r2SCAN run on chalcopyrite CuAlS2 [I-42d], strained +6.75% in shear between [100] and [001] finished: computed direct gap E_g,dir = 2.212 eV [expt.: unstrained CuAlS2 (I-42d): band gap = 3.5 eV (optical absorption and thermoreflectance)]
r2SCAN run on ilmenite-type ZnSiO3 finished: computed direct gap E_g,dir = 4.901 eV